Simulation summary

Y6TeO12 (space group R-3, #148), temperature: 300, mass of: Te, mass: 96.0
functional: Boltzmann equation in the hybrid HSE06, with Te's mass set to 96
κC/(κP + κC) at T = 300 K (phonon BTE, HSE06, mass substitution on one element): 7.46 %
relative contribution of four-phonon processes to the scattering of heat-carrying modes at 300 K, from the HSE06 Boltzmann transport equation with the atomic mass of one element modified: 7.3 %
κL-weighted median phonon MFP at 300 K (HSE06 BTE, one element's atomic mass modified): 43.5 nm
HSE06 phonon BTE thermal conductivity in the a direction at 300 K with a modified mass for one atomic species: 5.27 W m-1 K-1
κph,b (300 K, HSE06 BTE, modified mass for one atomic species): 5.27 W m-1 K-1
HSE06 phonon thermal conductivity in the c direction at 300 K from the Boltzmann transport equation with the mass of one atomic species changed: 6.68 W m-1 K-1

α-V2Zn2O7
functional: HSE06 hybrid DFT
average volume per atom: 13.4 Å^3/atom
lab value: V2Zn2O7 (C2/m): volume = 12.71 Å³/atom (diffraction)

Pb(SeO3)2 (space group P21/c)
functional: r2SCAN+rVV10
total magnetic moment per atom: 0.00 μB per atom

Hg4MgTe5 (space group I-4m2, #119)
functional: r2SCAN meta-GGA
rigidity modulus: 14 GPa
Young's modulus of elasticity: 37 GPa

Ag3PSe4 (space group Pmn21, #31)
functional: HSE06 hybrid DFT
theoretical VBM–CBM gap: 1.42 eV

InZr2C MAX phase
functional: r2SCAN, from the Fermi surface
mean intraband plasma frequency: 3.83 eV

ZnSrOSe (space group P63mc, #186)
functional: r2SCAN+rVV10
average volume per atom: 20.4 Å^3/atom

MgCa3O (space group Pm-3m, #221)
functional: phonons alone in r2SCAN, at 300 K
electron MFP at 300 K (r²SCAN, incl. SOC correction if any): 11.2 nm
ρph(300 K) from r2SCAN with any SOC correction: 16.45 μΩ-cm

Ag2Pd5Ce (space group I4/mmm, #139), (114) surface
functional: r2SCAN+rVV10
surface energy γ: 1.53 J m-2

coesite (SiO2), (001) surface
functional: r2SCAN+rVV10
remark: may be polar
surface energy γ: 2.34 J m-2
lab value: SiO2 (phase not stated): mean surface energy = 0.287 J/m² (surface free energy in vacuo)

La3PbO6 (space group C2/c, #15)
functional: HSE06 hybrid DFT
formation energy: -2.84 eV atom⁻¹

antiperovskite Mn4N
functional: r2SCAN meta-GGA
total magnetic moment per atom: 1.16 μB per atom
lab value: saturation moment per atom = 0.2 μB (0 K)